Calculated properties

When Na$_{3}$Ca$_{3}$OsO$_{8}$ in R-3m is calculated with r²SCAN, the field gradient Vzz (Os) is -27.3 ×10²¹ V/m², the field gradient's asymmetry (Os) is 0.00, the quadrupole coupling size (Os) is 567 MHz and the highest NQR line (Os) is 284 MHz.
When Pt$_{5}$AgSi in P4/mmm is calculated with r²SCAN, the field gradient Vzz (Si) is 0.16 ×10²¹ V/m².
When Sr on Mg's site in SrMg3TiN4 in I41/a (site 16f at 0.02 0.41 0.06, in the growth that favours it most) is calculated with r2SCAN with HSE06 band edges, the formation energy with Fermi level at valence band top (charge +1) is 0.77 eV.
When CaY$_{3}$Ti$_{4}$O$_{12}$ in P1 is calculated with r2SCAN+U, the energy above hull is 0.0 meV/atom.
We ran r2SCAN+rVV10 on non-crystalline Ge$_{5}$Sb$_{17}$Te$_{23}$Se$_{55}$ and found that its mean coordination is 2.350 and its formation energy is -0.055 eV/atom.
When MgFe$_{2}$O$_{4}$ in C2/m is calculated with r²SCAN, the mean field temperature is 263 K and the Curie Weiss temperature is -335 K.
We ran r2SCAN + spin-orbit coupling on TiVS$_{4}$ in C2/m and found that its orbital moments (spins along [0.16 0 1], V) is -0.020 μB.
We ran r2SCAN with HSE06 band edges on a Mn-for-Al substitution in AgAlGe$_{2}$O$_{6}$ in C2/c (remark: further charges may be stable) and found that its transition level above valence band (+1/0) is 0.74 eV and its transition level below conduction band (+1/0) is 2.50 eV.
We ran r2SCAN + spin-orbit coupling on holes in YZnGe in P63/mmc (remark: The undoped crystal's own electrons and holes change the coefficient by 10 μV/K or more up to 10²¹ per cm³ at 300 K, up to 10²¹ at 600 K and up to 10²¹ at 900 K, and the second set's often at heavier doping and lower temperature too. Those values, of which some even have their sign reversed, hang on the overlap, and on giving electrons and holes the same relaxation time. r2SCAN can close a real gap. HSE06 gives these bands no gap) and found that its Seebeck coefficient at 900 K (doping 1e+20 per cm³) is -19 μV/K.
We ran r²SCAN on Fr$_{2}$IrF$_{6}$ in I4/mmm and found that its sizes of spin moments (with spin-orbit coupling, Ir) is 0.04 μB and its net spin moment (with spin-orbit coupling) is 0.08 μB per formula unit.
When V$_{4}$FePt$_{5}$ in P4/mmm is calculated with r2SCAN + spin-orbit coupling, the magnetic anisotropy constant is 0.22 MJ/m³ and the magnetic anisotropy energy is 0.19 meV per magnetic atom.
When hole-type charge carriers in Ca$_{3}$(BO$_{3}$)P in P6$_{3}$/mmc is calculated with HSE06 + spin-orbit coupling, the Seebeck coefficient at 900 K (doping 1e+18 per cm³) is 862 μV/K, the Seebeck coefficient at 900 K (doping 1e+19 per cm³) is 664 μV/K, the Seebeck coefficient at 900 K (doping 1e+20 per cm³) is 465 μV/K and the Seebeck coefficient at 900 K (doping 1e+21 per cm³) is 266 μV/K.
When the 193Ir Mössbauer resonance in CsIrPoO$_{6}$ in Imma is calculated with r²SCAN, the quadrupole splitting (Ir) is -1.15 mm/s, the field gradient Vzz (Ir) is -6.91 ×10²¹ V/m² and the field gradient's asymmetry (Ir) is 0.71.
We ran r²SCAN on Sr$_{2}$Nb$_{2}$O$_{7}$ in Cmc2$_{1}$ and found that its electron polaron mass is 4.0 m_e.
We ran r²SCAN on Sr$_{2}$IrInC in P4/mmm and found that its field gradient Vzz (Ir) is -77.7 ×10²¹ V/m² and its field gradient's asymmetry (Ir) is 0.00.
When Ba$_{2}$BiInSe$_{5}$ in Cmc2$_{1}$ is calculated with MS2, the theoretical band gap is 1.3 eV. In experiments on Ba2BiInSe5 (Cmc21), the band gap is 1.4 eV.
We ran r2SCAN with HSE06 band edges on a Cl-for-O substitution in gurimite (Ba$_{3}$V$_{2}$O$_{8}$) (6c position, (x, y, z) = (0, 0, 0.33), growth chemical potentials minimizing the defect's E$_{form}$) (remark: further charges may be stable) and found that its formation energy with Fermi level in mid gap is 1.20 eV.
We ran r2SCAN+rVV10 on BaAgAuSnSe4 in C2 and found that its rms displacement at 298 K (Ag, a) is 0.219 Å, its rms displacement at 298 K (Ag, b) is 0.165 Å, its rms displacement at 298 K (Ag, c) is 0.163 Å, its rms displacement at 298 K (Ba, a) is 0.133 Å, its rms displacement at 298 K (Ba, b) is 0.118 Å and its rms displacement at 298 K (Ba, c) is 0.152 Å.
When a Cl-for-O substitution in zircon-type LuVO$_{4}$ is calculated with r2SCAN with HSE06 band edges (remark: further charges may be stable), the transition level above valence band (+1/0) is 3.36 eV.
When a Cd interstitial in B1 CdO (growth conditions giving the lowest defect formation energy) is calculated with r2SCAN with HSE06 band edges (remark: further charges may be stable), the formation energy with Fermi level at valence band top (charge +2) is 0.50 eV, the formation energy with Fermi level at valence band top (charge +1) is 1.37 eV and the formation energy with Fermi level at valence band top (charge 0) is 2.26 eV.
We ran r2SCAN with HSE06 band edges on Sn on Bi's site in CaBi2HfO6 in R3 (site 3a at 0 0 0.71, in the growth that favours it most) and found that its formation energy with Fermi level at valence band top (charge +1) is -0.77 eV.
When rock-salt SmS in Fm-3m (4f electrons in the valence) is calculated with r2SCAN+U, the formation energy is -2.4 eV/atom. As measured, SmS (Fm-3m) has a formation enthalpy of -430.9 kJ/mol, or -2.233 eV/atom (298 K).
We ran GW (G0W0 from r2SCAN) on Cs2AgInCl6 double perovskite in #225 and found that its theoretical least direct gap is 3.36 eV, its theoretical band gap with spin-orbit coupling is 3.35 eV and its theoretical least direct gap with spin-orbit coupling is 3.35 eV.
When Y$_{8}$IrAg$_{2}$ in C2/m is calculated with r²SCAN, the field gradient Vzz (Ir) is -12.9 ×10²¹ V/m², the field gradient's asymmetry (Ir) is 0.57, the quadrupole coupling size (Ir) is 255 MHz and the highest NQR line (Ir) is 134 MHz.
When ZrIrPtCu in Pmmm is calculated with r²SCAN, the field gradient Vzz (Ir) is 18.9 ×10²¹ V/m² and the field gradient's asymmetry (Ir) is 0.72.
We ran r2SCAN + spin-orbit coupling on Fe$_{3}$Pd$_{3}$Pt$_{2}$ in Cmmm and found that its orbital moments (spins along a, Pt) is 0.122 μB and its orbital moments (spins along b, Pt) is 0.107 μB.
When CrRh$_{6}$Al in P4/mmm is calculated with r2SCAN + spin-orbit coupling, the magnetic anisotropy constant is 0.32 MJ/m³ and the magnetic anisotropy energy is 0.22 meV per magnetic atom.
When beta-V$_{2}$O$_{5}$ in P2$_{1}$/m is calculated with r2SCAN+rVV10 and r2SCAN, the hole polaron mass is 7.5 m_e.
When Tl$_{2}$CuBr$_{4}$ in P4/mmm is calculated with r2SCAN+rVV10 shifted to the HSE06 gap, the direct absorption at 589 nm is 7.7 per μm.
We ran r²SCAN on GaAsO$_{4}$ in C222$_{1}$ (temperature: 600 K) and found that its frequency below which heat is carried (90%) is 126 cm-1.
When W on Sb's site in WSb2O6 in P-1 (site 2i at 0.38 0.92 0.33, in the growth that favours it most) is calculated with r2SCAN with HSE06 band edges (remark: further charges may be stable), the formation energy with Fermi level in mid gap is -0.07 eV.
We ran r²SCAN on Sr$_{5}$InGa$_{2}$ in I4/mcm and found that its field gradient Vzz (In) is -1.10 ×10²¹ V/m², its field gradient's asymmetry (In) is 0.00, its quadrupole coupling size (In) is 20.6 MHz and its highest NQR line (In) is 3.43 MHz.